With r2SCAN meta-GGA, we obtain for TiTa$_7$ (space group P4/mmm) (uniaxial strain ∥ [001]: +2%) a lattice parameter a of 4.640 Å, a cell length c of 6.711 Å, a mass density of 15.11 g cm⁻³, an average nearest-neighbour interatomic distance of 2.859 Å, a distance from titanium to the closest atom in its first coordination shell of 2.871 Å and a longest Ti bond length in the first coordination shell of 2.871 Å.
With r2SCAN meta-GGA, we obtain for MnNiSi$_4$ (space group P4/mmm) a lattice parameter a of 2.753 Å, a cell length c of 10.13 Å, a mass density of 4.889 g cm⁻³ and an average nearest-neighbour interatomic distance of 2.359 Å.
With r2SCAN meta-GGA, we obtain for Hf$_2$MoMn$_3$ (space group R-3m) (remark: doubtful) a lattice parameter a of 5.189 Å, a cell length c of 12.01 Å, a mass density of 10.99 g cm⁻³ and an average nearest-neighbour interatomic distance of 2.638 Å.
With r2SCAN meta-GGA, we obtain for MgZn$_2$InGaO$_6$ (space group Pm) (+1.5% isotropic strain within the (001) plane) a lattice parameter a of 5.825 Å, a lattice constant b of 3.356 Å, a cell length c of 13.74 Å, a mass density of 5.438 g cm⁻³, an average nearest-neighbour interatomic distance of 1.974 Å and a distance from indium to the closest atom in its first coordination shell of 2.021 Å.
Calculations on Hf$_2$SnSSe$_5$ (space group Cm) with r²SCAN+D3(BJ) yield a lattice parameter a of 6.529 Å, a lattice constant b of 11.24 Å, a cell length c of 6.226 Å, a mass density of 6.562 g cm⁻³, an average nearest-neighbour interatomic distance of 2.617 Å and an angle between the a and c axes of the conventional cell of 90.42 °.
Calculations on HfTi$_2$C$_2$ (space group P3m1) (under 10 GPa) with r2SCAN meta-GGA yield a lattice parameter a of 3.091 Å, a cell length c of 15.16 Å, a mass density of 7.892 g cm⁻³, an average nearest-neighbour interatomic distance of 2.115 Å, a distance from hafnium to the closest atom in its first coordination shell of 2.157 Å and a longest Hf bond length in the first coordination shell of 2.283 Å.
Calculations on MgMn$_2$Rh$_3$ (space group P4/mmm) with r2SCAN meta-GGA yield a lattice parameter a of 3.042 Å, a cell length c of 9.170 Å, a mass density of 8.668 g cm⁻³ and an average nearest-neighbour interatomic distance of 2.624 Å.
Calculations on Sn5S6Te4 (space group P3m1) (+1.6% biaxial strain in the (0001) plane) with r²SCAN+D3(BJ) yield a lattice parameter a of 3.892 Å, a cell length c of 30.82 Å, a mass density of 5.325 g cm⁻³, an average nearest-neighbour interatomic distance of 2.712 Å, a distance from tellurium to the closest atom in its first coordination shell of 2.886 Å and a longest Te bond length in the first coordination shell of 2.895 Å.
Calculations on MnNbO3 (space group R-3c) (spins alternating (0001) planes) with r2SCAN meta-GGA yield a lattice parameter a of 5.388 Å, a cell length c of 13.82 Å, a mass density of 5.618 g cm⁻³ and an average nearest-neighbour interatomic distance of 2.041 Å.
With HSE06+D3, we obtain for Hf$_4$ZrS$_6$Se$_4$ (space group P3m1) a lattice parameter a of 3.672 Å, a cell length c of 30.78 Å, a mass density of 6.067 g cm⁻³, an average nearest-neighbour interatomic distance of 2.571 Å, a distance from zirconium to the closest atom in its first coordination shell of 2.545 Å and a longest Zr bond length in the first coordination shell of 2.675 Å.
Calculations on PtCuF$_4$ (space group Immm) with r2SCAN meta-GGA yield a lattice parameter a of 2.910 Å, a lattice constant b of 7.014 Å, a cell length c of 7.752 Å, a mass density of 7.024 g cm⁻³, an average nearest-neighbour interatomic distance of 1.942 Å and a distance from platinum to the closest atom in its first coordination shell of 1.976 Å.
With r2SCAN meta-GGA, we obtain for GeBi$_2$S$_2$Te$_2$ (space group Pmm2) a lattice parameter a of 5.859 Å, a lattice constant b of 6.068 Å, a cell length c of 12.25 Å, a mass density of 6.177 g cm⁻³, an average nearest-neighbour interatomic distance of 2.650 Å and a distance from sulfur to the closest atom in its first coordination shell of 2.261 Å.
With r²SCAN+D3(BJ), we obtain for Hf$_2$NbSnS$_8$ (space group P2/m) a lattice parameter a of 5.867 Å, a lattice constant b of 3.561 Å, a cell length c of 12.53 Å, a mass density of 5.236 g cm⁻³, an average nearest-neighbour interatomic distance of 2.507 Å and an angle between the a and c axes of the conventional cell of 90.04 °.
With HSE06+D3, we obtain for NOClF$_4$ (space group I4cm) a lattice parameter a of 6.072 Å, a cell length c of 10.85 Å, a mass density of 2.349 g cm⁻³, an average nearest-neighbour interatomic distance of 1.578 Å, a distance from oxygen to the closest atom in its first coordination shell of 1.087 Å and a longest O bond length in the first coordination shell of 1.087 Å.
Calculations on Pt$_6$Ag$_2$Zn (space group Fmmm) (+2.4% isotropic strain within the (001) plane) with r2SCAN meta-GGA yield a lattice parameter a of 4.000 Å, a lattice constant b of 12.06 Å, a cell length c of 11.68 Å, a mass density of 17.12 g cm⁻³, an average nearest-neighbour interatomic distance of 2.762 Å and a distance from silver to the closest atom in its first coordination shell of 2.776 Å.
Calculations on C$_4$H$_5$N$_3$O$_2$ (space group P1) (under 6 GPa) with HSE06+D3 yield a lattice parameter a of 3.481 Å, a lattice constant b of 5.330 Å, a cell length c of 6.005 Å, a mass density of 1.959 g cm⁻³, an average nearest-neighbour interatomic distance of 1.166 Å and a distance from carbon to the closest atom in its first coordination shell of 1.074 Å. As measured, C4H5N3O2 (P1) has a = 3.898, b = 5.723, c = 6.267 Å (single crystal, 104.8 K, single-crystal X-ray diffraction, on the paper's own axes).
Calculations on 1T-titanium diselenide (uniaxial strain ∥ [11-20]: +0.75%) with r²SCAN+D3(BJ) yield a lattice parameter a of 3.540 Å, a cell length c of 6.015 Å, a mass density of 5.212 g cm⁻³, an average nearest-neighbour interatomic distance of 2.544 Å, a distance from selenium to the closest atom in its first coordination shell of 2.544 Å and a longest Se bond length in the first coordination shell of 2.551 Å. In the lab, unstrained TiSe2 (CdI2 type, P-3m1) shows a = 3.54 Å. In the lab, unstrained TiSe2 (hexagonal, P-3m1) shows a density of 5.26 g/cm³.
With r2SCAN meta-GGA, we obtain for InAlNSb (space group P3m1) a lattice parameter a of 3.390 Å, a cell length c of 16.25 Å, a mass density of 5.700 g cm⁻³ and an average nearest-neighbour interatomic distance of 2.331 Å.
With HSE06 hybrid DFT, we obtain for Y$_3$Si$_5$N$_9$O (space group Pbcm) a lattice parameter a of 4.966 Å, a lattice constant b of 16.13 Å, a cell length c of 10.65 Å, a mass density of 4.278 g cm⁻³ and an average nearest-neighbour interatomic distance of 1.810 Å. As measured, Y3Si5N9O (Pbcm) has a = 4.97, b = 16.119, c = 10.628 Å (150 K, diffraction, on the paper's own axes).
With r2SCAN meta-GGA, we obtain for Hg$_2$Cd$_2$S$_2$TeSe (space group Cm) (R3m atomic arrangement) a lattice parameter a of 7.514 Å, a lattice constant b of 4.339 Å, a cell length c of 14.43 Å, a mass density of 6.426 g cm⁻³ and an average nearest-neighbour interatomic distance of 2.607 Å.
With r2SCAN meta-GGA, we obtain for ordered Ag$_4$Al$_{1.5}$Ga$_{1.5}$ (space group Pm) (67% unlike-species pairs, Pm ordering) a lattice parameter a of 5.071 Å, a lattice constant b of 2.944 Å, a cell length c of 15.85 Å, a mass density of 8.138 g cm⁻³, an average nearest-neighbour interatomic distance of 2.778 Å and an angle between the a and c axes of the conventional cell of 96.04 °.
Calculations on Cr$_3$Al$_2$B$_2$ (space group Cmmm) (+2% isotropic strain within the (001) plane) with r2SCAN meta-GGA (remark: not the ground state) yield a lattice parameter a of 2.992 Å, a lattice constant b of 17.46 Å, a cell length c of 2.921 Å, a mass density of 5.040 g cm⁻³, an average nearest-neighbour interatomic distance of 2.163 Å and a distance from aluminum to the closest atom in its first coordination shell of 2.290 Å.
Calculations on MgV$_2$O$_5$ (space group Cmcm) with r2SCAN meta-GGA yield a lattice parameter a of 3.668 Å, a lattice constant b of 10.01 Å, a cell length c of 10.99 Å, a mass density of 3.393 g cm⁻³, an average nearest-neighbour interatomic distance of 1.804 Å and a distance from vanadium to the closest atom in its first coordination shell of 1.633 Å. Experiment gives it a = 3.692 Å (X-ray diffraction, on the paper's own axes).
With r²SCAN+D3(BJ), we obtain for ZrTaSTe3 (space group P3m1) (-1.5% biaxial strain in the (0001) plane) a lattice parameter a of 3.677 Å, a cell length c of 13.37 Å, a mass density of 7.289 g cm⁻³, an average nearest-neighbour interatomic distance of 2.731 Å, a distance from tellurium to the closest atom in its first coordination shell of 2.809 Å and a longest Te bond length in the first coordination shell of 2.858 Å.